[r²SCAN] Sm2Te3 (Pnma): enthalpy of formation = -1.70 eV per atom
[a calculation of effective masses (r2SCAN on HSE06's structure, without spin-orbit coupling)] Cu2CdSiS4 (Pmn2_1, #31): magnitude of the exchange splitting of the valence band edge = 0.00 eV, larger of the average electron and hole effective masses in r2SCAN = 1.24 m₀
[r²SCAN] LiSbSi2O6 (C2/c, #15): enthalpy of formation = -2.51 eV per atom
[r²SCAN] Cs4PtH4 (I4/mmm, #139): mass density = 4.65 g/cm^3, energy above the lowest-energy combination of other phases = 50 meV per atom, cohesion energy = 2.30 eV per atom
[r2SCANh] Ba2NH (R-3m, #166): average volume per atom = 24.0 Å^3/atom; vs experiment: volume = 23.97 Å³/atom (293 K, diffraction)
[r²SCAN] TlGaO3 (P63/mmc): magnetic moment per atom = 0.00 μB per atom
[r2SCAN+rVV10] BiSeI (Pmmn): enthalpy of formation = -0.45 eV per atom; vs experiment: BiSeI (Pnma): formation enthalpy = -102.4 kJ/mol (powder, 298 K, EMF with an ionic-liquid electrolyte)
[r²SCAN] ScHO (I41md): mass density = 2.61 g/cm^3
[r2SCAN+rVV10] Cd3Te2Br2 (P-4m2): electron effective mass = 0.16 m₀
[r²SCAN] TlZn(CN)3 (R-3c, #167) (remark: without LO-TO splitting): highest Γ-point phonon frequency = 2221 cm^-1
[r2SCAN, averaged at 300 K] Tl2Zr(BO3)2 (R-3m, #166): direction-averaged hole mass = 2.35 m₀
[r²SCAN] ScSnH (P-6m2, #187): intraband plasma energy at the r2SCAN level = 5.62 eV, r2SCAN square-wire resistivity ρ (w = 8 nm, T = 300 K) = 28.3 μΩ-cm, Ziman resistivity ρ_e-ph at T = 77 K (r²SCAN) = 5.29 μΩ-cm, phonon-limited TCR at 300 K = 0.349 % per K, τ_Drude (300 K, r2SCAN) = 6.3 fs, resistivity anisotropy ρ_max/ρ_min (r2SCAN) = 5.25
[r²SCAN] Ti2TaB4 (Pmm2, #25): energy above the lowest-energy combination of other phases = 19 meV per atom
[a learned potential, Reuss's bound at 300 K, on a structure that the potential relaxed and DFT didn't] Li4PdHg2Cd (I4/mmm, #139): bulk modulus in the Reuss approximation at 300 K computed with a machine-learned force field = 38 GPa
[r2SCAN+D4] ZnCN2 (I-42d, #122): magnetic moment per atom = 0.00 μB per atom
[HSE06] chlorargyrite (AgCl): theoretical bandgap = 2.41 eV; vs experiment: band gap = 3.3 eV (rock-salt, indirect)
[r2SCAN, averaged at 300 K] PtSnSe (Pca2_1, #29): direction-averaged hole mass = 0.38 m₀
[r²SCAN] RbNaAl2Te4 (I422, #97): electronic contribution to the dielectric constant = 5.91
[r²SCAN] NaZnP (P63/mmc), temperature: 300: κ_L along the highest-κ direction at 300 K (r2SCAN, BTE) = 5.59 W/m-K, r2SCAN phonon thermal conductivity κ_ph in the direction of poorest heat conduction at 300 K = 1.47 W/m-K, r2SCAN anisotropy ratio (max/min) of the lattice thermal conductivity κ_L at 300 K = 3.8, κ_L (avg., isotopically pure, 300 K, r2SCAN-BTE) = 4.31 W/m-K, average relative linewidth ⟨Γ/ω⟩ at 300 K from the r2SCAN phonon Boltzmann equation = 2.1 %, thermal-conductivity-weighted median phonon mean free path at 300 K from r2SCAN BTE calculations = 14.2 nm
[PBEsol] IrAlSi (F-43m, #216): enthalpy of formation = -0.62 eV per atom
[r2SCAN+rVV10, averaged at 300 K] HfSn2SeS5 (P3m1, #156): direction-averaged hole mass = 0.43 m₀
[r²SCAN] half-Heusler YPtBi: enthalpy of formation = -1.17 eV per atom
[PBEsol] KBaAu2 (Fm-3m, #225): magnetic moment per atom = 0.00 μB per atom
[r2SCAN+rVV10] MgGa2Br8 (P-3, #147): enthalpy of formation = -1.09 eV per atom
[HSE06] GaSbO4 (P-42_1m, #113): theoretical E_g (direct) = 3.12 eV, mass density = 6.59 g/cm^3, energy above the lowest-energy combination of other phases = -101 meV per atom; vs experiment: GaSbO4 (tetragonal, P42/mnm): density = 6.54 g/cm³ (powder, experimental density)
[r²SCAN] C15 LaIr2: phonon-limited resistivity at 300 K along the most conductive direction (r2SCAN) = 53.75 μΩ-cm, resistivity anisotropy ρ_max/ρ_min (r2SCAN) = 1, Ziman resistivity ρ_e-ph at T = 77 K (r²SCAN) = 11.18 μΩ-cm, phonon-limited temperature coefficient of resistivity α (r2SCAN, 300 K) = 0.344 % per K, τ_Drude (300 K, r2SCAN) = 14.3 fs, intraband plasma energy at the r2SCAN level = 2.52 eV
[HSE06+D3] BiInTeSe2 (P6_3mc, #186), ISPIN = 1: theoretical E_g (direct) = 0.98 eV, mass density = 7.42 g/cm^3
[r²SCAN] Nb2Pt (Cmmm, #65): mass density = 12.37 g/cm^3, energy above the lowest-energy combination of other phases = 13 meV per atom, cohesion energy = 6.71 eV per atom, density of states at the Fermi energy = 0.75 per eV per atom
[PBE] Hf2BrCl (R3m, #160): average volume per atom = 26.3 Å^3/atom
[the Bethe-Salpeter equation (on r2SCAN's bands)] tetragonal GeS2 (I-42d): E_b^BSE (lowest singlet exciton) = 0.506 eV, first bright exciton energy above S_1 = 0.000 meV, energy of the first non-dark singlet exciton relative to the lowest singlet = 0.000 meV, first bright exciton's total oscillator strength = 0.31 per nm³, polarization-maximized oscillator strength of the lowest bright excitonic transition = 0.5 per nm³, exciton singlet–triplet splitting = 238.2 meV
[r²SCAN] NaClO3 (R3m, #160) (remark: without LO-TO splitting): highest Γ-point phonon frequency = 944 cm^-1; vs experiment: NaClO3 (P213): highest zone-centre phonon = 984 cm⁻¹ (Raman)
[r²SCAN] Ba2CePtO6 (Fm-3m, #225): magnetic moment per atom = 0.00 μB per atom